Calculated properties

CoFe4GaO8 (space group R3m) by r2SCAN+U → calculated bandgap energy 0.1 eV
dibasic lead sulfate (Pb₃O₂(SO₄)) (space group #63) by HSE06 → calculated bandgap energy 3.8 eV
RbLu2ScO5 (space group R3m) by G0W0 with spin-orbit coupling → calculated bandgap energy 4.9 eV
Rb₂NaGaBi₂ (space group #72) by HSE06 → calculated bandgap energy 0.7 eV
Li₃MgIr₂Sb₂ (space group #122) by PBE → calculated bandgap energy 0.0 eV
RuPS (space group P21/c), start: HSE06 by GW (G0W0 from HSE06) → calculated bandgap energy 2.0 eV
Cs2TlF5 (space group C2/m) by HSE06 → calculated bandgap energy 5.3 eV
spinel ZnGa2O4 (space group Fd-3m) by HSE06 → calculated bandgap energy 4.4 eV
LiGaVO4 (space group C2) by r2SCAN → calculated bandgap energy 0.7 eV
Os₂Be₂Si (space group #139) by r2SCAN → calculated bandgap energy 0.0 eV
calcium chloride (CaCl₂) (space group #137) by DD-r2SCANH → calculated bandgap energy 8.0 eV [experiment: CaCl2 (Pnnm): band gap = 10.5 eV (single crystal, XPS and quantum yield)]
ZrCl3 (space group P3112) by r2SCAN+rVV10 → calculated bandgap energy 0.6 eV
cadmium(II) fluoride (CdF₂) (space group #164) by HSE06 → calculated bandgap energy 5.0 eV [experiment: CdF2 (cubic fluorite, Fm-3m): band gap = 8.0 eV]
spinel zinc aluminum selenide by HSE06 with spin-orbit coupling → calculated bandgap energy 2.4 eV [experiment: ZnAl2Se4 (I-4): band gap = 3.52 eV (at 13 K, by optical spectroscopy, on a single crystal)]
Rb₂AgIrBr₆ (space group #87) by HSEsol → calculated bandgap energy 2.2 eV
La2HfO5 (space group C2/c) by r2SCAN → calculated bandgap energy 3.8 eV